Calculated properties

According to DFT-PBE, YSc (space group P-6m2) has a density of states within about 0.2 eV of the Fermi level of 1.956 states/eV per atom and a mean Fermi velocity of 2.362 10⁵ m/s.
According to PET-OMAD-S (machine-learned potential), trigonal ZnAl2 (space group P-3m1) (-2% (0001) biaxial strain) has a volume of 15 Å³/atom.
According to rev-vdW-DF2, orthorhombic AlPS4 (space group I222) (+1.6% (001) biaxial strain) (remark: without LO-TO splitting) has a highest zone-center phonon of 556 cm-1.
At the DFT-PBE level, tetragonal Sr2MnFeO6 (space group P4/mmm) shows a density of states within about 0.2 eV of the Fermi level of 0.150 states/eV per atom, a spin polarisation near the Fermi level of 18.14 % and a largest spin moment on one atom of 3.422 μB.
At the LDA+U level, a sheet of CoNiBr4 (+1.5% biaxial strain in its plane) shows a largest spin moment on one atom of 2.651 μB.
According to DFT-PBEsol, InSb-IV (space group Cmcm) has a volume of 27 Å³/atom. Experiment gives InSb (F-43m) a volume of 33.98 Å³/atom (diffraction).
According to PET-OMat-S (machine-learned potential), monoclinic CuP2 (space group P2_1/c) has a volume of 16 Å³/atom. As measured, CuP2 (P21/c) has a volume of 16.14 Å³/atom (diffraction).
According to SCAN, tetragonal Ba2HfPbO6 (space group P4/mmm) has an electron effective mass of 0.20 m_e.
According to DFT (LDA), orthorhombic BeMnSeS (space group Pmm2) (remark: not the ground state) has a volume of 18 Å³/atom.
According to MACE-MPA-0 (machine-learned potential), trigonal IrAl (space group P3m1) ((0001) plane strained biaxially by -3%, remaining dimensions unchanged) has an energy relative to the unstrained cell of 41.76 meV/atom and a mean in-plane stress, positive in tension of -17.57 GPa.
According to MACE-MPA-0 (machine-learned potential), cubic MnW2Si (space group Fm-3m) (remark: not the ground state) has an elastic constant C11 of 191.2 GPa, an elastic constant C12 of 220.2 GPa and an elastic constant C44 of 38.40 GPa.
At the DFT-PBE level, CuAu-ordered Ga2AsP (constrained to the Al2AsP lattice) shows a mean distance to the nearest neighbour of 2.417 Å and a mean distance from the Ga site to its 4 nearest neighbours of 2.432 Å.
At the DFT-r2SCAN level, cubic Nb3Sn (space group Pm-3m) shows a lattice constant a of 4.212 Å, a density of 8.834 g/cm³, a mean distance to the nearest neighbour of 2.978 Å, a shortest distance from Nb to its first shell of neighbours of 2.978 Å and a longest distance from Nb to its first shell of neighbours of 2.978 Å. Measurements on Nb3Sn (Pm-3n) find a density of 8.92 g/cm³.
According to GFN1-xTB (tight binding), Mo2SSe3 (space group P-3m1) (+1.6% biaxial strain in the (0001) plane, other dimensions held) (remark: doubtful: it relaxed to a cell whose proportions differ from the given one's by over 8%) has an energy relative to the unstrained cell of 5.071 meV/atom and a mean in-plane stress, positive in tension of 2.493 GPa.
According to PET-MAD-S 1.6 (machine-learned potential), trigonal Ta6CN2 (space group P312) has a bulk modulus of 245 GPa.
At the PET-OMat-S (machine-learned potential) level, L11 NiCu (space group R-3m) shows an energy relative to the P4/mmm structure of -31.19 meV/atom.
At the PW91 level, a two-dimensional crystal of CdO shows a mean in-plane Young's modulus of the sheet of 92.55 N/m.
According to DFT-PBE, rhombohedral ScIn2GaO6 (space group R3) has a formation energy of -2.1 eV/atom.
At the Stillinger-Weber (force field) level, trigonal Cd6S5Te (space group P3m1) (-2.25% (0001) biaxial strain) shows a volume of 25 Å³/atom.
At the rVV10 level, orthorhombic TiW2ZrSi4 (space group Pmm2) (remark: doubtful: it includes the strain energy of another functional's geometry) shows a formation energy of -0.1 eV/atom.
At the PBE+U level, hexagonal Sr3BVO7 (space group P6_3mc) shows a formation energy of -3.0 eV/atom.
According to PET-MAD-S 1.6 (machine-learned potential), TiZrN2 (space group P4/mmm) (at 2 GPa) has a lowest optical phonon at the zone centre (negative if imaginary) of 198.8 cm⁻¹.
According to PBE+D3(BJ), trigonal InGa3Se2S2 (space group P3m1) (+3.6% (0001) biaxial strain) has an energy relative to the unstrained cell of 18.83 meV/atom and a mean in-plane stress, positive in tension of 3.349 GPa.
At the rVV10 level, rhombohedral C (space group R-3m) (starting from R-3m structure 2) shows an energy relative to the R-3m (form 1) structure of 5.81 meV/atom.